First-principles data

Q: What does PET-OMat-S (machine-learned potential) give for Bi₂AlGa (space group #122)?
A: The energy of formation is 0.08 eV per atom.

Task: estimate the HSE06 result for the InRh₂Ba(10-10) surface (space group #166) (6.7 Å film) (remark: doubtful: it includes the strain energy of another functional's geometry).
Answer: surface energy 1.08 J/m²

Q: What does HISS+SOC give for the ZnNaRbS₂(001) surface (space group #15) (10.6 Å film)?
A: The electron affinity is 1.81 eV.

Task: estimate the r2SCAN result for HfTi2MoN4 (space group P-3m1).
Answer: density of states within about 0.2 eV of the Fermi level 0.421 states/eV per atom

Q: What does HSE06 give for Y6TaNbO14 (space group C2/m)?
A: The calculated widest gap near the Fermi level is 4.699 eV and the calculated gap between filled and empty levels is 4.699 eV.

Task: estimate the SevenNet-l3i5 (machine-learned potential) result for HfKO₃ (space group #15).
Answer: energy of formation -2.57 eV per atom

Task: estimate the HSE06 result for Zn₈LaMg₄ (space group #12).
Answer: density of states within about 0.4 eV of the Fermi level 0.237 states/eV per atom

Task: estimate the PBEsol result for a neutral Sb vacancy (site 1 of 3) in La2Pd3AuSb4 (space group P-4m2) (30-atom cell).
Answer: density of states within about 0.4 eV of the Fermi level 0.405 states/eV per atom

Q: What does HISS give for the Sn₂Pd₅(010) surface (space group #72) (12.5 Å film)?
A: The calculated band gap is 0.00 eV.

Task: estimate the HSEsol result for a (11-20) film of Mn2FeCo (about 7 Å thick, with Ni for the outermost Mn).
Answer: density of states within about 0.2 eV of the Fermi level 0.277 states/eV per atom, spin polarisation near the Fermi level -4.63 % and largest spin moment on one atom 3.998 μB

Task: estimate the PBEsol result for neutral antisite bismuth on the palladium sublattice (Bi_Pd) in BiPd₄Pt₄ (space group #139) (27-atom cell).
Answer: density of states within about 0.4 eV of the Fermi level 0.814 states/eV per atom

Q: What does PBEsol give for Fe substituting for Ni (4-fold site) in Y2RhNi3Ga4 (space group C222) (1 in 9)?
A: The density of states within about 0.4 eV of the Fermi level is 0.652 states/eV per atom, the spin polarisation near the Fermi level is -7.78 %, the net spin moment of the cell is 2.107 μB and the largest spin moment on one atom is 2.216 μB.

Task: estimate the BEEF-vdW result for the (010) surface of Sc4NS (space group C2/m) (8.4 Å film) (remark: doubtful: it includes the strain energy of another functional's geometry).
Answer: surface energy 1.44 J/m²

Q: What does HSE06 give for Te substituting for Si in Lu2Si2O7 (space group C2/m) (1 in 6)?
A: The calculated widest gap near the Fermi level is 4.932 eV and the calculated gap between filled and empty levels is 4.932 eV.
Experiment gives undoped Lu2Si2O7 (C2/m) an optical gap of 7.15 eV (10 K, exciton peak in synchrotron VUV luminescence excitation).

Task: estimate the N12 result for the CaSrTe₄(100) surface (space group #125) (13.7 Å film).
Answer: electron affinity 3.50 eV

Task: estimate the PBEsol result for a neutral Sn vacancy in BaAlSnH (space group P3m1) (36-atom cell, from the pure elements) (remark: doubtful).
Answer: defect formation energy 2.64 eV

Q: What does r2SCAN give for a chlorine-for-tellurium substitution (Cl_Te) in BiIn₄Te₂ (space group #141) (1 in 8)?
A: The calculated gap between filled and empty levels is 0.000 eV.

Q: What does r2SCAN give for neutral antisite zirconium on the cobalt sublattice (Zr_Co) in Cu₄CoZr (space group #216) (24-atom cell) (remark: doubtful)?
A: The net spin moment of the cell is 2.1 μB.

Task: estimate the PET-OMAD-S (machine-learned potential) result for Ta₂Ti₄C₅ (space group #12).
Answer: volume 11.2 Å³ per atom

Q: What does PBEsol give for an antimony-for-selenium substitution (Sb_Se) (next to 1 Cd, 1 Mg and 2 Zn) in Zn₂CdMgSe₄ (space group #8) (1 in 16) (remark: doubtful: it relaxed to a cell whose proportions differ from the given one's by over 8%)?
A: The substitution energy is 2.65 eV.

Q: What does r2SCAN give for the (10-10) surface of CoPd (space group P-3m1) (4.6 Å film)?
A: The net moment is 1.13 μB per atom.

Q: What does r2SCAN give for Nb substituting for Ge in Cu2ZnGeTe4 (space group I-42m) (1 in 5)?
A: The substitution energy is 0.11 eV.

Q: What does r²SCAN+rVV10 give for Se₄TeO (space group #5)?
A: The energy of formation is -0.05 eV per atom.

Task: estimate the HISS result for the Au₄BaAs₂(100) surface (space group #12) (8.0 Å film) (remark: doubtful: it includes the strain energy of another functional's geometry).
Answer: surface energy 0.26 J/m²

Task: estimate the PBEsol result for VTi₂WC₄ (space group #12).
Answer: elastic Debye temperature 808.9 K

Q: What does PBEsol give for the CuSc₃Mg₂(110) surface (space group #123) (9.2 Å film)?
A: The surface energy is 1.21 J/m².

Task: estimate the PET-OMat-S (machine-learned potential) result for PdRuZr₂ (space group #123) (remark: without LO-TO splitting).
Answer: top optical phonon 216 cm⁻¹

Task: estimate the r²SCAN+SOC result for a tantalum-for-hafnium substitution (Ta_Hf) (15-fold site) in AlHf₃N (space group #63) (1 in 18) (remark: doubtful: it includes the strain energy of another functional's geometry).
Answer: substitution energy 0.57 eV

Q: What does PBEsol give for a calcium-for-strontium substitution (Ca_Sr) (next to 1 Au and 2 Pd) in AuPd₅Sr₈ (space group #82) (1 in 16)?
A: The substitution energy is -0.07 eV.

Q: What does SG4 give for the KICl₂(001) surface (space group #15) (17.3 Å film)?
A: The ionization potential is 6.19 eV.

Task: estimate the r2SCAN result for a chlorine-for-sulfur substitution (Cl_S) (next to 4 Cd) in Cd₄MgS₂Se₃ (space group #8) (1 in 6) (remark: doubtful).
Answer: substitution energy 0.67 eV

Q: What does HSEsol give for the (110) surface of FeCo2 (space group C2/m) (13.6 Å film)?
A: The density of states within about 0.2 eV of the Fermi level is 0.341 states/eV per atom, the spin polarisation near the Fermi level is -15.34 % and the largest spin moment on one atom is 3.343 μB.